| formula | symmetry | system | functional | result | expt. |
|---|---|---|---|---|---|
| Ga3RhO6 | C2/m | (20-1) surface, on: cation | DFT-r2SCAN | Ead of H₂O on a metal(loid) cation -0.87 eV; Ead of NH₃ on a metal(loid) cation -1.20 eV; adsorption energy difference (H₂O minus NH₃) at a metal or metalloid cation site 0.33 eV | - |
| MgZnBe₂Te₄ | P2/m, No. 10 | - | DFT-HSE06 | p-type Fermi surface complexity factor calculated with the HSE06 hybrid functional 0.9; smallest principal hole effective mass (HSE06) 0.46 m_e; largest eigenvalue of the HSE06 hole effective mass tensor 1.08 m_e; smallest HSE06-calculated vertical energy distance from the hole band to the next band near the VB edge 0.08 eV; assured p-type complexity factor at the HSE06 level 0.9; assured valence-band density of states effective mass at the HSE06 level 0.58 m_e | - |
| LiCuF₆ | R3̄, No. 148 | - | DFT-HSE06 | calculated bandgap energy 2.61 eV | - |
| HfTiO₄ | C2/c, No. 15 | - | DFT-r2SCAN | E_f -3.53 eV/atom | HfTiO4 (orthorhombic alpha-PbO2 type, disordered, Pbcn): formation enthalpy = -2034 kJ/mol (powder, 298 K, oxide-melt solution calorimetry with tabulated oxide enthalpies) |
| Pt | - | (211) facet | DFT-r2SCAN | surface energy γ 1.87 J/m² | Pt (Fm-3m): mean surface energy = 2.28 J/m² (polycrystal) |
| Ga₁₅BiSb₁₆ | I4̄3m, No. 217 | - | r2SCAN+rVV10 | magnetic moment per atom 0.00 μB/atom | - |
| K2NiF4-type Sr₂HfO₄ | - | - | DFT-r2SCAN | shear modulus 77 GPa; Young's modulus 195 GPa | - |
| Rb₃Li₂CuMg₂ZnTeS₅ | Imm2, No. 44 | - | r2SCAN+rVV10 | theoretical density 3.50 g/cm³; E_coh 3.51 eV/atom | - |
| Li₂MgSe₂ | P4₂/nmc, No. 137 | (101) facet | r2SCAN+rVV10 | surface energy γ 0.51 J/m² | - |
| LiCa₂ICl₄ | P1̄, No. 2 | - | r2SCAN+rVV10 | theoretical density 2.47 g/cm³; E_coh 4.00 eV/atom | - |
| CaZrS₃ | R3̄, No. 148 | - | r2SCAN+rVV10 | E_f -2.04 eV/atom | - |
| Nb5GaGe3 | P63/mcm | (11-22) surface | DFT-r2SCAN | surface energy γ 1.76 J/m² | - |